Li4RuH5 (No. 87), (112) surface plane
functional: r2SCAN meta-GGA
work function: 2.6 eV

Sb4Se3S3 (Pmc21)
functional: HSE06, with r2SCAN's spin-orbit correction
calculated band-gap energy (Eg) in the PV cell: 1.42 eV
experiment: Sb4Se3S3 (alloy, Pnma): band gap 1.33 eV (nanostructure, optical absorption)

LaOsSi2 (No. 11)
functional: r2SCAN meta-GGA
bulk modulus: 130 GPa

nevskite (bismuth monoselenide) (No. 164)
functional: HSE06 with spin-orbit coupling
HSE06 energy gap without minus with spin-orbit interaction: 0.00 eV

Sc2Mn3Ir (No. 12)
functional: r2SCAN meta-GGA
ΔE = E(FM) − E(lowest order, noncollinear included): 215 meV per magnetic atom

NiWO4 (P2/c)
functional: derived from the RPA on the spins' coupling (on r2SCAN+U's orbitals)
abs(ΔE_RPA) between FM and the lowest-lying non-FM ordering: 7.3 meV per magnetic atom

NaGaSi2O6 clinopyroxene
functional: an optimally tuned hybrid with spin-orbit coupling
calculated Eg: 8.2 eV

Ti2NbSi2 (No. 127)
functional: r2SCAN meta-GGA
ΔEf: -0.8 eV per atom

CaB2C6 (No. 38)
functional: r2SCAN meta-GGA
density ρ: 2.16 g/cm³
E_compound − E_competing phases: 49 meV per atom
E_coh: 6.88 eV per atom

Y2SiSe (I41/amd), (105) surface
functional: r2SCAN+rVV10
surface energy σ: 1.2 J m-2

MnFeB3 (No. 63)
functional: r2SCAN meta-GGA
bulk modulus: 223 GPa

Cs2RbYBr6 (Fm-3m)
functional: r2SCAN+rVV10
calculated Eg: 4.9 eV

FeCo2 (No. 123), (102) surface plane
functional: r2SCAN meta-GGA
work function: 4.5 eV

FeSi-type osmium monosilicide
functional: HSE06 hybrid DFT
average volume per atom: 13 Å^3/atom
experiment: volume 13.22 Å³/atom (diffraction)

Ca4CdS5 (No. 160)
functional: G0W0 from r2SCAN
minimum direct G0W0 band gap (r2SCAN starting point): 3.50 eV
difference between the direct and fundamental band gaps (G0W0 from r2SCAN): 0.00 eV

Ti3Pt (No. 223), (221) surface plane
functional: r2SCAN meta-GGA
surface energy σ: 2.3 J m-2

AlTi2V2N3 (No. 194), non-spin-polarized
functional: r2SCAN meta-GGA
density ρ: 5.20 g/cm³
E_coh: 5.99 eV per atom
Fermi-level density of states: 0.562 per eV per atom

HfRhGa (P-62m)
functional: r2SCAN meta-GGA
magnetic moment: 0.0 μ_B/atom

Cu2ZnSnSeS3 (P1)
functional: r2SCAN meta-GGA
magnetic moment: 0.0 μ_B/atom

Hf3V2Ge3 (P63/mcm)
functional: r2SCAN meta-GGA
highest magnetic moment on any atom: 1.36 Bohr magnetons
Js: 0.00 T
modulus of the electron spin polarization P(EF): 0.00 %
FM stabilisation energy against the most favourable competing order: -87 meV per magnetic atom

CuIn3P2Te2 (No. 115)
functional: HSE06 hybrid DFT
calculated minimum direct band gap: 0.81 eV

SrCuTeF (No. 129)
functional: HSE06 hybrid DFT
calculated Eg: 2.5 eV

YSb3Te6 (No. 11)
functional: AMSET (on r2SCAN's bands)
electron mobility in the cell: 48.4 cm²/Vs
μh in the photovoltaic cell: 30.3 cm²/Vs

Cs3SbH2 (No. 2)
functional: r2SCAN meta-GGA
density ρ: 3.76 g/cm³
E_compound − E_competing phases: 26 meV per atom
E_coh: 1.91 eV per atom